Within DFT-LDA, nickel monoaluminide (R-3m) (relaxed from C2/m) (remark: doubtful: it includes the strain energy of another functional's geometry) is found to have an E − E(CuPt-type) of 1.04 meV/atom. CuAl (R-3m) was studied in LAK, where its DOS within ~0.2 eV of EF equals 0.307 states/eV per atom and its Fermi-surface average of vF equals 9.496 10⁵ m/s. germanium-IV (-1.5% equibiaxial strain in (110)) was studied in DFT (PBEsol), where its DOS within ~0.2 eV of EF equals 0.204 states/eV per atom, its total energy per atom referenced to zero strain equals 4.091 meV/atom and its average of the two in-plane principal stresses (tension taken as positive) equals -2.021 GPa. A sheet of FeBrCl was studied in DFT (PBE), where its workfunction equals 5.2 eV. Within revPBE, ZnPd2Ni (P4/mmm) (remark: doubtful) is found to have a largest local magnetic moment (spin contribution) of 0.645 μB. Within rev-vdW-DF2, Mo3TiS4Se4 (Pmm2) (remark: doubtful: the average over energy may be far from the value at the Fermi level itself, and can even change the other way) is found to have a DOS within ~0.4 eV of EF of 0.360 states/eV per atom. Co11MnTb2P7 (Pm) was studied in DFT (PBE), where its cell volume per atom equals 12 Å³/atom. cubic perovskite cesium strontium trifluoride was studied in DFT-LDA, where its cell volume per atom equals 20 Å³/atom. Within DFT-LDA, indium monobismuthide (Pmmn) (-3% equibiaxial strain in (001)) is found to have a calculated energy gap of 0.0 eV. In2GaP2Bi (P3m1) was studied in DFT-LDA (remark: without LO-TO splitting), where its highest optical phonon frequency at Γ equals 346 cm^-1. Within PBE+D3(BJ), 1T-platinum(IV) selenide (P-3m1) (-1% equibiaxial strain in (0001)) is found to have a cell volume per atom of 20 Å³/atom. When unstrained PtSe2 (P-3m1) is measured, the volume is 20.18 Å³/atom (diffraction). B1 lanthanum monotelluride was studied in DFT (PBEsol), where its elastic modulus C44 equals 7.93 GPa, its Poisson's ratio νH in the Hill approximation equals 0.333, its speed of sound (longitudinal, polycrystalline) equals 3.718 km s⁻¹, its aggregate shear-wave velocity VS equals 1.861 km s⁻¹ and its Debye temperature from elastic constants equals 194.6 K. In experiments on it, the Debye temperature is 175 K (NaCl type, calorimetric, from specific heat at helium temperatures).